DFT results

We ran DFT-r2SCAN on Al3 Co1 Y3 (space group C2/m) and found that its mean atoms-in-molecules (AIM) basin volume for Y is 18.1 Å3, its mean atoms-in-molecules (AIM) basin volume for Co is 26.3 Å3 and its mean atoms-in-molecules (AIM) basin volume for Al is 24.9 Å3.

When VMoIrSi (space group F-43m) is calculated with DFT-r2SCAN, the ε′(633 nm) is 32 and the Im(ε) at 633 nm is 38.

We ran DFT-r2SCAN on Th3Cu4P4O2 (space group I4/mmm) and found that its Cu–P nearest-neighbor distance is 2.38 Å, its Th–O nearest-neighbor distance is 2.38 Å and its Th–P nearest-neighbor distance is 3.06 Å.

When Br6 Li2 Na1 Sc1 (space group C2) is calculated with r2SCAN+rVV10, the formation energy per atom is -1.83 eV atom⁻¹.

We ran DFT-r2SCAN on Br2 F1 La2 N1 (space group Ibam) and found that its La–N nearest-neighbor distance is 2.34 Å, its La–F nearest-neighbor distance is 2.59 Å and its La–Br nearest-neighbor distance is 3.24 Å.

We ran DFT-r2SCAN on Ba2 Ce1 Li2 O5 (space group C2/m) and found that its electron effective mass is 21.00 m_e.

We ran DFT-r2SCAN on Nb6 Ta1 Zr1 (space group Amm2) and found that its distance between nearest niobium atoms is 2.81 Å, its Ta–Nb nearest-neighbor distance is 2.88 Å and its Zr–Nb nearest-neighbor distance is 2.89 Å.

When Ba2Ga2Ge (space group C2/m) is calculated with DFT-r2SCAN, the average imaginary part of the interband relative permittivity (800–2500 nm) is 19.

As measured, PbZr0.5Ti0.5O3 (alloy, P4mm) has a refractive index of 2.54 (film, ellipsometry at 633 nm). We ran r2SCAN shifted to the HSE06 gap on PZT 50/50 (space group P4mm) and found that its refractive index perpendicular to the c axis at 589 nm is 2.46 and its refractive index for 589 nm light polarised parallel to the c-axis is 2.45.

When Ir-193 Moessbauer spectrometry of Ir3 La6 Sb1 (space group P2$_{1}$/m) is calculated with DFT-r2SCAN, the mean IS (vs. metallic Ir) is 3.45 mm/s.

We ran DFT-r2SCAN on Ba1 Bi2 Pd3 (space group C2/m) and found that its average volume per atom is 24.2 Å3/atom.

We ran DFT-r2SCAN on Ag6 In1 Zn3 (space group P2$_{1}$/m) and found that its formation energy per atom is -0.02 eV atom⁻¹.

When Bi1 O12 P4 (space group C2/c) is calculated with DFT-r2SCAN, the mean atoms-in-molecules (AIM) basin volume for Bi is 14.5 Å3, the mean atoms-in-molecules (AIM) basin volume for P is 2.8 Å3 and the mean atoms-in-molecules (AIM) basin volume for O is 15.8 Å3.

When Sc4HfCu5 (space group P4/mmm) is calculated with DFT-r2SCAN, the magnetisation μ$_{0M}$ is 0.024 T and the spin polarization ratio at the Fermi level is 7 %.

When Al1 Ba2 Ga1 Pd2 (space group Ibam) is calculated with r2SCAN+rVV10, the number of 5p electrons per barium atom in filled states is 6.0, the Ba 5p-band center vs. E$_{F}$ (occupied states) is -14.04 eV, the number of 4d electrons per palladium atom in filled states is 9.4, the Pd 4d-band center vs. E$_{F}$ (occupied states) is -3.40 eV, the number of 4s electrons per gallium atom in filled states is 1.3 and the Ga 4s-band center vs. E$_{F}$ (occupied states) is -6.14 eV.

We ran DFT-r2SCAN on Ba2 Mg1 Rh4 Sn3 (space group P$\bar{4}$m2) and found that its Rh–Sn nearest-neighbor distance is 2.64 Å, its Mg–Rh nearest-neighbor distance is 2.70 Å and its Ba–Rh nearest-neighbor distance is 3.47 Å.

We ran DFT-r2SCAN on CaPd2Sn (space group P63/mmc) and found that its reflection dip wavelength λ$_{dip}$ is 420 nm and its dip reflectance is 31 %.

We ran DFT-HSE06 on H2 Ni1 Sn1 Th1 (space group P6$_{3}$/mmc) and found that its computed SOC-corrected band gap is 0.00 eV.

When Ac1 Li1 O5 Pu1 (space group C2/c) is calculated with DFT-r2SCAN, the b-axis hole effective mass is 33 m_e.

When Al2 Au3 Pd2 (space group C2/m) is calculated with DFT-r2SCAN, the imaginary part of the dielectric constant due to interband transitions at 0.5 eV is 42, the imaginary part of the dielectric constant due to interband transitions at 0.75 eV is 42, the imaginary part of the dielectric constant due to interband transitions at 1 eV is 31, the imaginary part of the dielectric constant due to interband transitions at 1.25 eV is 22, the imaginary part of the dielectric constant due to interband transitions at 1.5 eV is 14 and the imaginary part of the dielectric constant due to interband transitions at 2 eV is 9.1.

When As1 Li1 Pb1 (space group R$\bar{3}$m) is calculated with r2SCAN+rVV10, the formation energy per atom is -0.45 eV atom⁻¹.

We ran DFT-r2SCAN on Ag2 Mg1 Zn3 (space group Fmmm) and found that its optical reflectivity R at 450 nm is 75 %, its optical reflectivity R at 550 nm is 73 %, its optical reflectivity R at 633 nm is 71 % and its optical reflectivity R at 650 nm is 72 %.

We ran DFT-r2SCAN on Ge1 S3 Se3 Y8 (space group R$\bar{3}$m) and found that its mean atoms-in-molecules (AIM) basin volume for Y is 18.7 Å3, its mean atoms-in-molecules (AIM) basin volume for Ge is 32.4 Å3, its mean atoms-in-molecules (AIM) basin volume for Se is 32.1 Å3 and its mean atoms-in-molecules (AIM) basin volume for S is 27.8 Å3.

When Nb1 Rh2 Si1 (space group P4/mmm) is calculated with DFT-r2SCAN, the ε′(633 nm) is 1.1 and the Im(ε) at 633 nm is 23.

When Au4Zn2In (space group Cmcm) is calculated with DFT-r2SCAN, the ρλ along the worst axis is 18.8 ×10⁻¹⁶ Ω m².

When Br3 Cu1 Fe1 I1 (space group P1) is calculated with DFT-HSE06, the max abs(m) in Fe atomic spheres is 3.88 μ_B, the max abs(m) in Br atomic spheres is 0.12 μ_B and the max abs(m) in I atomic spheres is 0.12 μ_B.

When Ag1 Cu2 O4 (space group I4$_{1}$/a) is calculated with DFT-r2SCAN, the mean atoms-in-molecules (AIM) basin volume for Ag is 14.0 Å3, the mean atoms-in-molecules (AIM) basin volume for Cu is 9.1 Å3 and the mean atoms-in-molecules (AIM) basin volume for O is 10.8 Å3.

We ran DFT-r2SCAN on monoclinic BaBiO3 (space group C2/m) and found that its mean Bader charge on barium atoms is 1.60 e, its mean Bader charge on bismuth atoms is 2.25 e and its mean Bader charge on oxygen atoms is -1.28 e.

When Ni5SnSb (space group P4/mmm) is calculated with DFT-r2SCAN, the ρλ along the worst axis is 16.1 ×10⁻¹⁶ Ω m².

When Ba4Ge2O (space group P21/m) is calculated with DFT-r2SCAN, the average volume per atom is 34.8 Å3/atom.

We ran r2SCAN+rVV10 on antiperovskite La3InN (space group Pm-3m) and found that its plasma frequency is 3.17 eV, its Fermi velocity v$_{F}$ (rms) is 4.80 ×10⁵ m/s and its λ × ρ$_{0}$ is 24.0 ×10⁻¹⁶ Ω m².

When Ag1 Cl6 Fr2 Mo1 (space group Fm$\bar{3}$m) is calculated with r2SCAN+U+rVV10, the mean atoms-in-molecules (AIM) basin volume for Fr is 39.0 Å3, the mean atoms-in-molecules (AIM) basin volume for Ag is 18.6 Å3, the mean atoms-in-molecules (AIM) basin volume for Mo is 14.1 Å3 and the mean atoms-in-molecules (AIM) basin volume for Cl is 28.3 Å3.